{"compound": "GaP", "system": "ε_biax = -3% in the (001) plane", "method": "GFN1-xTB (tight binding)", "atomic volume [Å3/atom]": 22, "observed": "unstrained GaP (F-43m): volume = 20.24 Å³/atom (diffraction)"}
{"compound": "HfSSe", "space_group": "P3m1, no. 156", "method": "PET-OMat-S+D3(BJ) (machine-learned potential)", "atomic volume [Å3/atom]": 23}
{"compound": "LuSi2", "space_group": "P6/mmm", "system": "+0.5% biaxial strain in the (0001) plane", "method": "r²SCAN", "atomic volume [Å3/atom]": 18, "observed": "unstrained LuSi2 (P6/mmm): volume = 16.44 Å³/atom (diffraction)"}
{"compound": "HfZrSi2O8", "space_group": "I-4m2, no. 119", "system": "ε_biax = -1.5% in the (001) plane", "method": "PET-OMAD-S (machine-learned potential)", "atomic volume [Å3/atom]": 11}